* (001)-oriented Cu8Pt surface [I4/mmm], t_film = 5.4 Å: HSE (remark: doubtful) work function 4.52 eV
* (110)-oriented L21 AlNi2V surface, t_film = 4.1 Å: GGA-PBEsol work function 4.77 eV
* (100)-oriented SnNb2Hf surface [P2_1/m], t_film = 4.2 Å: HSE work function 3.94 eV
* Ca3CuN2O [P4/mmm], (110) surface, 12.3 Å film: HISS work function 3.44 eV
* Ir3Se2Te4 [C2/m], (110) surface, 7.7 Å film: r²SCAN work function 5.17 eV
* (010)-oriented WTi5Ge2Si2 surface [Cmmm], t_film = 4.4 Å: HISS (remark: doubtful) work function 3.80 eV
* W2STe3 [Pm], free-standing 2D crystal, 2L: LDA (remark: doubtful) work function 4.59 eV
* (100)-oriented Mo2WTa3 surface [Cmmm], t_film = 9.2 Å: HSE work function 4.86 eV
* (100)-oriented Co2RhIr surface [I-4m2], t_film = 7.2 Å: r²SCAN work function 4.70 eV
* (110)-oriented ZnYMgCa surface [P4mm], t_film = 5.0 Å: LDA work function 3.19 eV
* (110)-oriented In2PdZr surface [P4/mmm], t_film = 9.1 Å: HISS work function 4.24 eV
* (001)-oriented NiMoSi surface [Pnma], t_film = 10.4 Å: r²SCAN work function 4.47 eV
* (10-11)-oriented CoIr surface [R-3m], t_film = 4.5 Å: HSE (remark: doubtful: the cells may be in different spin or electronic states, so their differences needn't come from the stated change) work function 5.06 eV
* (100)-oriented Ti4HfC5 surface [C2/m], t_film = 8.9 Å: r²SCAN work function 3.97 eV
* (10-11)-oriented SnPd6La2 surface [P-3m1], t_film = 11.6 Å: r²SCAN work function 2.77 eV
* TaSe2 [Cmce], sheet, 3 layers: rVV10 work function 5.55 eV; vs observed: TaSe2 (P63/mmc): work function 5.5 eV (film, 4 layers, in-situ ultraviolet photoemission)
* (100)-oriented Pd2MgCa2 surface [Immm], t_film = 8.6 Å: vdW-DF-cx work function 2.51 eV
* (100)-oriented Ni3Pt5Co2 surface [C2/m], t_film = 8.1 Å: r²SCAN work function 4.59 eV
* (100)-oriented orthorhombic lanthanum titanium trioxide surface [Pnma], t_film = 8.4 Å: r²SCAN+D3(BJ)-ATM work function 2.73 eV
* FeMnS2 [P-4m2], free-standing 2D crystal, 1 layer thick: HSEsol (remark: doubtful) work function 5.58 eV
* Pt8Sb [I4/mmm], (100) surface, 8.4 Å film: GGA-PBEsol work function 5.31 eV
* (001)-oriented Cu5Pt4 surface [I4/mmm], t_film = 5.7 Å: GGA-PBEsol work function 5.37 eV
* (101)-oriented Zn4AgPd5 surface [P4/mmm], t_film = 11.4 Å: GGA-PBEsol work function 4.29 eV
* (110)-oriented Zn2AuPt3 surface [P4/mmm], t_film = 4.0 Å: GGA-PBEsol work function 5.24 eV